| Formula | Symmetry | System | Method | Remark | Highest Γ-point phonon frequency [1/cm] | experiment |
|---|---|---|---|---|---|---|
| CdZn3S3Te | P3m1 | uniaxially strained by +0.75% along [1-100] | DFT-r2SCAN | without LO-TO splitting | 332 | - |
| LaRh2Zn3 | P6/mmm | +2% uniaxial strain along [1-100], other dimensions held | PET-MAD-S 1.6 (machine-learned potential) | without LO-TO splitting | 228 | - |
| PdS2Cl6 | P-1 | P = 4 GPa | rVV10 | without LO-TO splitting | 467 | - |
| Y4O | Pm-3m | - | MACE-MPA-0 (machine-learned potential) | without LO-TO splitting | 265 | - |
| LuScO2BrCl | Pmm2 | - | SevenNet-l3i5+D3(BJ) (machine-learned potential) | without LO-TO splitting | 556 | - |
| RbPt2Se3 | R-3m | - | r2SCAN+D3(BJ) | without LO-TO splitting | 228 | - |
| V2WO8 | Cm | - | DFT-PBEsol | without LO-TO splitting | 982 | - |
| Ti3Mo2 | R-3m | (0001) in-plane biaxial strain of -1% | EAM (force field) | without LO-TO splitting | 293 | - |
| Al2NP | P3m1 | - | DFT-PBEsol | without LO-TO splitting | 642 | - |
| CsZn4BiAs2 | P4/mmm | P = 0.5 GPa | DFT-r2SCAN | without LO-TO splitting | 217 | - |
| half-Heusler TaIrSn | - | - | rev-vdW-DF2 | without LO-TO splitting | 192 | - |
| zinc-blende AlAs | F-43m | - | DFT-PBEsol | without LO-TO splitting | 353 | highest zone-centre phonon 363 cm⁻¹ (zinc blende, Raman) |
| In7Sn3 | C2/m | - | DFT-r2SCAN | without LO-TO splitting | 108 | - |
| VAl | Cmmm | - | DFT-PBEsol | without LO-TO splitting | 334 | - |
| Rh2AgZn3 | P4/mmm | - | DFT-PBEsol | without LO-TO splitting | 225 | - |
| HgIn4As4S | R3m | - | DFT-PBEsol | without LO-TO splitting | 300 | - |
| alpha′-Ag3In | - | under uniaxial strain of +1% in the [111] direction, other dimensions fixed | HISS | without LO-TO splitting | 144 | - |
| Rb2RuBr6 | Fm-3m | - | DFT-r2SCAN | doubtful: the run may have ended in a false, metastable or unconverged electronic or spin state; without LO-TO splitting | 222 | - |
| Mg2Sc2MoWO8 | C2/m | - | DFT-r2SCAN | not the ground state; without LO-TO splitting | 656 | - |
| BiNbO4 | I41/a | - | DFT-r2SCAN | without LO-TO splitting | 785 | BiNbO4 (Pnna): highest zone-centre phonon 894 cm⁻¹ (powder, Raman scattering at room temperature) |
| α-ZnP2 | P43212 | +3% shear strain between [001] and [100] | DFT-PBEsol | without LO-TO splitting | 475 | - |
| MgScRh4 | F-43m | - | DFT-PBEsol | without LO-TO splitting | 333 | - |
| Pb3SnO6 | R-3 | - | PET-OMat-S (machine-learned potential) | without LO-TO splitting | 598 | - |
| ordered CdS0.2Te0.8 | I-4 | shear strain of +1.12% between the [001] and [110] directions | DFT-HSE06 | without LO-TO splitting | 250 | - |